crystal, symmetry, case, theory, V/N [Å³/atom], observed
CoGe2Ho2, C2/m, -, DFT-PBE, 19.6, -
ordered MoS0.5Se1.5, P-3m1, P-3m1 order with 5% unlike pairs, PET-OMat-S+D3(BJ) (machine-learned potential), 19.2, -
rock-salt HfN, -, -, revPBE, 11.9, volume 11.53 Å³/atom (diffraction)
InNiSi, I4mm, -, rev-vdW-DF2, 16.3, -